[r2SCAN] rhombohedral Bi (R-3m), -1.5% uniaxial strain along [11-20]: volume = 36.6 Å³ per atom [expt.: unstrained Bi (R-3m): volume = 35.07 Å³/atom (78 K, diffraction)]
[r2SCAN] MoMnIr6 (P-6m2) (remark: not the ground state): density of states within about 0.2 eV of the Fermi level = 0.717 states/eV per atom, spin polarisation near the Fermi level = 45.30 %, largest spin moment on one atom = 3.530 μB
[OFR2] V4Mn5 (I4/mmm), +4.5% shear strain between [001] and [100]: computed band gap = 0.00 eV
[PBEsol] Pb2CdSnSe4 (P3m1): mean electron effective mass = 0.38 electron masses
[MACE-MPA-0 (machine-learned potential)] NiIn2S4 (nickel thioindate) (I-4): bulk modulus = 25 GPa
[r²SCAN+D3(BJ)] C6H4BrN3 (Fdd2) (remark: doubtful): mean electron effective mass = 1.45 electron masses
[MACE-MPA-0 (machine-learned potential)] ordered Sn0.5Si0.5O2 (P4122): formation energy = -2.11 eV per atom
[PBEsol+DMFT] Ta2VSnSe8 (P3m1): largest lasting moment of a d shell in the paramagnet = 1.251 μB, largest instantaneous moment of a d shell = 2.147 μB, mass enhancement of the quasiparticles = 1.757
[SevenNet-l3i5 (machine-learned potential)] PdCN2 (P63/mmc): shear modulus (Hill average) = 30.78 GPa, Young's modulus (Hill average) = 85.42 GPa, highest zone-centre vibration of the computed cell = 2006 cm⁻¹, Poisson's ratio (Hill average) = 0.388, longitudinal speed of sound in a polycrystal = 5.697 km/s, transverse speed of sound in a polycrystal = 2.440 km/s
[PBEsol] Ti2Mo5Co (Pmmm), +2% [100] uniaxial strain: volume = 14.8 Å³ per atom
[MS0] CdCu2I4 (I-42m): computed smallest direct gap = 1.626 eV
[PBEsol] AgGaS2 (P-4m2): elastic constant C13 = 65.60 GPa, elastic constant C33 = 105.1 GPa, elastic constant C44 = 29.20 GPa, Poisson's ratio (Hill average) = 0.364, longitudinal speed of sound in a polycrystal = 4.671 km/s, transverse speed of sound in a polycrystal = 2.157 km/s [expt.: AgGaS2 (I-42d): Poisson's ratio = 0.37]